Compound; Symmetry; Theory; Remark; Net magnetic moment per formula unit [μB]; Largest atomic moment [μB]; experimental value
palladium(II) fluoride (PdF2); #61; rev-vdW-DF2; "open d shells are described poorly without a U; only collinear orders in a small cell were searched"; 0.00; 1.15; -
Cu4O3; #70; rev-vdW-DF2; "open d shells are described poorly without a U; only collinear orders in a small cell were searched"; 0.00; 0.36; Cu4O3 (I41/amd): ordered moment 0.46 μB (for Cu, on Cu²⁺, the only magnetic site, by neutron diffraction, on a natural single crystal)
molybdenum tribromide (MoBr3); #193; optB88-vdW//rev-vdW-DF2; "has imaginary modes; open d shells are described poorly without a U; only collinear orders in a small cell were searched"; 0.00; 1.97; -
nickel trifluoride (NiF3); #148; optB88-vdW//rev-vdW-DF2; "open d shells are described poorly without a U; only collinear orders in a small cell were searched"; 1; 1.34; -
cobalt(II) oxide (CoO); #160; r2SCAN+rVV10//rev-vdW-DF2; "has imaginary modes; open d shells are described poorly without a U; only collinear orders in a small cell were searched"; 0.00; 2.44; CoO (rock salt, Fm-3m): ordered moment 3.8 μB (for Co)
Nb12O29; #12; RPBE//rev-vdW-DF2; "has imaginary modes; open d shells are described poorly without a U; only collinear orders in a small cell were searched"; 1.2; 0.16; -
tolbachite (copper(II) chloride); #12; RPBE//rev-vdW-DF2; "open d shells are described poorly without a U; only collinear orders in a small cell were searched"; 1; 0.53; ordered moment 0.5 μB (monoclinic layered, for Cu, 2 K, neutron powder diffraction)
rutile NiF2; P42/mnm; RPBE//rev-vdW-DF2; "open d shells are described poorly without a U; only collinear orders in a small cell were searched"; 0.00; 1.64; ordered moment 2 μB (rutile, for Ni)